{"compound": "BaRu2Sb2", "space_group": "I4/mmm", "method": "r2SCAN+rVV10", "mean atomic volume [Å³/atom]": 24.1}
{"compound": "NaMnZnSb2", "space_group": "P3m1, No. 156", "method": "r²SCAN", "crystal density [g/cm3]": 4.95, "decomposition energy (negative if stable) [meV per atom]": 55, "cohesive energy of the solid [eV/atom]": 2.46, "DOS at the Fermi level [per eV per atom]": 0.26}
{"compound": "Sr2I3", "space_group": "P63mc", "method": "r2SCAN+rVV10", "mean atomic volume [Å³/atom]": 39.6}
{"compound": "Sc2CO", "space_group": "I4_1/amd, No. 141", "method": "r²SCAN", "crystal density [g/cm3]": 4.12, "decomposition energy (negative if stable) [meV per atom]": -78, "cohesive energy of the solid [eV/atom]": 6.77, "DOS at the Fermi level [per eV per atom]": 0.03}
{"compound": "KVF3", "space_group": "P6_3/m, No. 176", "method": "GGA-PBE", "crystal density [g/cm3]": 3.00, "decomposition energy (negative if stable) [meV per atom]": 122, "cohesive energy of the solid [eV/atom]": 4.54}
{"compound": "W4MoRe3", "space_group": "P-4m2, No. 115", "method": "GGA-PBE", "N(E_F) divided by the mean N(E) on the fuller side": 1.05, "avg. density of states g(E) (fuller side) [per eV per atom]": 0.88}
{"compound": "Lu3SiC", "space_group": "Pm-3m, No. 221", "method": "r²SCAN", "magnetization M [μB/atom]": 0.00}
{"compound": "Sr2TiVO6", "space_group": "Fm-3m, No. 225", "method": "r²SCAN", "heat of formation [eV/atom]": -3.23}
{"compound": "K2UGeO6", "space_group": "P4_2/m, No. 84", "method": "r2SCAN+rVV10", "calculated energy band gap [eV]": 2.57}
{"compound": "LiBePO4", "space_group": "I-4, No. 82", "method": "G0W0@r2SCAN, before the exciton", "calculated G₀W₀ quasiparticle gap (excitonic effects neglected) [eV]": 10.39}
{"compound": "modified pyrochlore RbFe2F6", "measured": "volume = 14.78 Å³/atom (296 K, diffraction)", "method": "r2SCAN+U", "mean atomic volume [Å³/atom]": 14.7}
{"compound": "Pb2OF2", "space_group": "Pnma, No. 62", "measured": "Pb2OF2 (P42/nmc): volume = 19.02 Å³/atom (diffraction)", "method": "r2SCAN+rVV10", "mean atomic volume [Å³/atom]": 17.9}
{"compound": "K2OsO2Br4", "space_group": "I4/mmm", "method": "GGA-PBE", "crystal density [g/cm3]": 3.89, "decomposition energy (negative if stable) [meV per atom]": 8, "cohesive energy of the solid [eV/atom]": 3.56}
{"compound": "manganite (MnO(OH))", "method": "r2SCAN+rVV10", "calculated energy band gap [eV]": 1.38}
{"compound": "BaSrCl4", "space_group": "Pmc2_1, No. 26", "method": "r2SCAN+rVV10", "magnetization M [μB/atom]": 0.00}
{"compound": "CaFe2AsP", "space_group": "P4/mmm, No. 123", "method": "GGA-PBEsol", "magnetization M [μB/atom]": 0.00}